DFT results

Crystal & Symmetry & Case & Theory & Ionization potential [eV] & observed \\
\hline
ZrS$_2$ (zirconium(IV) sulfide) & Fd$\bar{3}$m & (0 0 1)-oriented surface, slab thickness = 5.1 Å & HSE06 & 6.60 & ZrS2 (P-3m1): ionisation energy = 6.9 eV (single crystal, (001) face, photoemission threshold) \\
BiNbO$_4$ (bismuth orthoniobate) & C2/c & (0 1 0)-oriented surface, slab thickness = 16.8 Å & LDA & 7.70 & - \\
CaGeO3 & R-3 & (11-20) surface, 10.3 Å film & r²SCAN & 6.45 & - \\
Ba$_2$CoN$_2$ & I4/mmm & (0 0 1)-oriented surface, slab thickness = 12.7 Å & HSE06 & 1.79 & - \\
WTiO4 & P21 & (001) surface, 5.1 Å film & r2SCAN+rVV10 & 6.33 & - \\
Sr$_2$ZnO$_3$ & C2/c & (0 0 1)-oriented surface, slab thickness = 11.8 Å & LDA & 4.80 & - \\
WInO4 & P21/c & (001) surface, 10.6 Å film & PBEsol & 6.22 & - \\
Sn$_2$TeS$_6$ & P$\bar{3}$1m & 2D form, number of layers: 1 & revTPSS & 6.12 & - \\
Al$_6$P$_5$Sb & C2 & (1 0 0)-oriented surface, slab thickness = 17.7 Å & HSE06 & 5.75 & - \\
YSeO3F & P21/m & (010) surface, 10.5 Å film & HISS & 8.04 & - \\
Cs$_2$SnBr$_4$I$_2$ & I4/mmm & (1 0 0)-oriented surface, slab thickness = 11.9 Å & PBEsol & 6.26 & - \\
HfSnPtSe$_6$ & Cm & 2D form, number of layers: 1 & HSEsol & 6.22 & - \\